RPBE run on Ge3 O8 Ti1 in Cmmm finished: average volume per atom = 11 Å^3/atom
vdW-DF2 run on Cr2F5 in C2/c, spins alternating (001) planes finished: calculated bandgap energy = 0.6 eV
vdW-DF2 run on Mg2 Sc1 Ta1 in Pmm2, +2% equibiaxial strain in (001), other strain components zero finished: calculated bandgap energy = 0.0 eV
PET-OMat-S (machine-learned potential) run on Ge3 Si4 Sn5 in P3m1, ε_[1-100] = -1.5%, uniaxial finished: total energy per atom referenced to zero strain = 1.563 meV per atom, uniaxial stress (tension positive) = -1.192 GPa
GW (G0W0 from PBE) run on Ba1 O4 Pb1 Ti1 in I4mm finished: calculated direct gap Eg,dir = 3.581 eV
DFT-PBE run on Cu1 K1 N2 Pb1 in P-4m2 finished: density ρ = 5.564 g/cc, mean nearest-neighbor separation = 2.402 Å, lattice parameter a = 3.961 Å, unit-cell parameter c = 6.426 Å, average distance from the Cu site to its 4 nearest neighbors = 2.287 Å
DFT-PBEsol run on Ga1 N2 O1 P1 in Cm, (001) in-plane biaxial strain of -3% finished: lattice parameter a = 5.183 Å, unit-cell parameter b = 8.529 Å, unit-cell parameter c = 5.094 Å, density ρ = 4.270 g/cc, mean nearest-neighbor separation = 1.645 Å, shortest P nearest-neighbour distance = 1.564 Å
r2SCAN+D3(BJ) run on Nb1 Pt1 Se4 in P2/m finished: average volume per atom = 22 Å^3/atom
DFT-PBE run on NdPt5 in P6/mmm, +2% uniaxial strain along [0001] finished: average volume per atom = 19 Å^3/atom [experiment: unstrained NdPt5 (P6/mmm): volume 18.12 Å³/atom (diffraction)]
PET-MAD-S 1.6 (machine-learned potential) run on Cd1 Hg1 S2 in P-4m2 finished: compression modulus = 57 GPa
DFT-r2SCAN run on Al4 As3 P1 in I-42m finished: average electron effective mass = 0.31 m₀
DFT-PBE run on ZrTiH2 in Pmm2 finished: average DOS within approximately ±0.4 eV of the Fermi level = 0.646 states/eV per atom
DFT-r2SCAN run on tin selenide (SnSe), two-dimensional structure (remark: doubtful: it relaxed to a cell whose proportions differ from the given one's by over 8%; without LO-TO splitting) finished: ω_max(Γ) = 206 cm-1
DFT-PBE run on Al6 As2 P3 Sb1 in C2 finished: average electron effective mass = 0.28 m₀
GFN1-xTB (tight binding) run on Al3 As1 P2 in P3m1, [1-100]–[11-20] shear strain: +4.5% finished: total energy per atom referenced to zero strain = 5.186 meV per atom, shear stress σs = 1.718 GPa
DFT-PBEsol run on LaYSc2O6 in I-42m, +1.5% biaxial strain in the (110) plane finished: average electron effective mass = 1.01 m₀
rev-vdW-DF2 run on Ge4SSe2Te in Pm, +2.25% shear strain between [100] and [010] (remark: doubtful) finished: average electron effective mass = 0.21 m₀
GW (G0W0 from PBE) run on Al1 B1 N1 P1 in P3m1, (0001) in-plane biaxial strain of -2% (remark: doubtful: the step to a band edge, which was taken from another method's bands, may not hold here) finished: calculated bandgap energy = 1.9 eV
DFT-PBEsol run on orthorhombic indium monosulfide finished: lattice parameter a = 4.387 Å, unit-cell parameter b = 10.67 Å, unit-cell parameter c = 3.949 Å, density ρ = 5.276 g/cc, mean nearest-neighbor separation = 2.516 Å, shortest In nearest-neighbour distance = 2.516 Å [experiment: a = 4.443, b = 10.642, c = 3.94 Å (diffraction, on the paper's own axes), density 5.18 g/cm³]
PBE+D3(BJ) run on Bi1 Br2 Cu1 I2 in P2/m (remark: doubtful) finished: direction-averaged hole mass mh (harmonic mean) = 1.077 m₀
PET-OMAD-S (machine-learned potential) run on Al3 As1 Sb2 in P3m1, (10-10) in-plane biaxial strain of -2% finished: total energy per atom referenced to zero strain = 7.451 meV per atom, half-trace of the in-plane stress tensor (compression negative) = -2.230 GPa
DFT-r2SCAN run on CsCl-type PdLi in Pm-3m, -1% biaxial strain in the (001) plane finished: calculated bandgap energy = 0.0 eV
DFT-PBE run on Au1 N2 Ta1 in R-3m finished: calculated bandgap energy = 0.2 eV
DFT-r2SCAN run on Al1 N3 Sc2 in Immm, +1% equibiaxial strain in (001), other strain components zero finished: calculated bandgap energy = 0.9 eV